Simulation summary

MACE-MPA-0 (machine-learned potential) gives trigonal ordered In1.5Ga0.5BAs3 (P3m1) an average volume per atom of 23.3 Å³/atom. When unstrained YInO3 (P63cm) is measured, the volume is 13.86 Å³/atom (diffraction). r²SCAN+D3(BJ) gives orthorhombic yttrium indium oxide (biaxially strained by +1.6% in the (010) plane) an average volume per atom of 13.0 Å³/atom. r2SCAN meta-GGA gives cubic Co3HfB (Pm-3m) an average volume per atom of 11.2 Å³/atom. PET-OMAD-S (machine-learned potential) gives monoclinic PtSn2HfS8 (C2/m) (biaxially strained by +3% in the (100) plane) an average volume per atom of 22.7 Å³/atom. Experiment gives unstrained VSi2 (P6422) a volume of 12.82 Å³/atom (diffraction). HSE06 hybrid DFT predicts that orthorhombic vanadium disilicide (Fddd) (biaxially strained by -1.5% in the (100) plane) has an average volume per atom of 12.1 Å³/atom. PBEsol+D3(BJ) gives orthorhombic PbAu3Ba2 (Pmm2) an average volume per atom of 26.7 Å³/atom. Experiment gives SnCuRh2 (Fm-3m) a volume of 14.51 Å³/atom (diffraction). DFT (PBEsol) gives Heusler SnCuRh2 (Fm-3m) an average volume per atom of 14.4 Å³/atom. r2SCAN meta-GGA gives rhombohedral Si5CGe4 (R3m) (uniaxially strained by -3% along [0001]) an average volume per atom of 18.7 Å³/atom.